{"compound": "calcite-type VBO3", "space_group": "R-3c, #167", "system": "-1% biaxial strain parallel to (0001)", "method": "PBE", "a [Å]": 4.591, "unit-cell edge length c [Å]": 14.82, "crystal density [g/cc]": 4.041, "mean nearest-neighbor separation [Å]": 1.512, "d_min(B–first shell) [Å]": 1.383, "longest B–X distance (X = first-shell neighbor) [Å]": 1.383, "experiment": "unstrained VBO3 (R-3c): a = 4.573, c = 14.32 Å (diffraction)"}
{"compound": "CaCo3Sn4O12", "space_group": "Im-3", "method": "PBE+U", "a [Å]": 7.809}